Computed values

At the PET-OMat-S (machine-learned potential) level, CoPt3Ni4Si8 [Pm, no. 6] shows a lowest q = 0 optical phonon frequency ν_opt (minus sign if imaginary) of 77.18 1/cm.
At the DFT (PBE) level, ordered InP0.25As0.75 [P3m1, no. 156] shows a length of lattice vector a of 4.328 Å, a c-axis length of 14.22 Å, a theoretical density of 5.147 g cm⁻³ and a ⟨d_NN⟩ of 2.642 Å.
According to HSE03, LaCu2InO4 [C2/m, no. 12] ((001) in-plane biaxial strain of +2%) has a theoretical minimum direct energy gap of 1.967 eV.
According to PW91, Mo [Im-3m] has an elastic stiffness c44 of 95.79 GPa, a Voigt-Reuss-Hill Poisson ratio ν_VRH of 0.309, a v_L (polycrystal) of 6.399 km/s, a shear sound speed (polycrystalline) of 3.366 km/s and a Debye characteristic temperature from elastic data of 446.1 K. As measured, Mo (Im-3m) has a C44 of 109 GPa (body-centered cubic, quoted earlier experiment), a Poisson's ratio of 0.307, a longitudinal speed of sound of 6.37 km/s (bcc, at 2.25 MHz), a transverse speed of sound of 3.4 km/s (293 K) and a Debye temperature of 450 K (compiled low-temperature limit).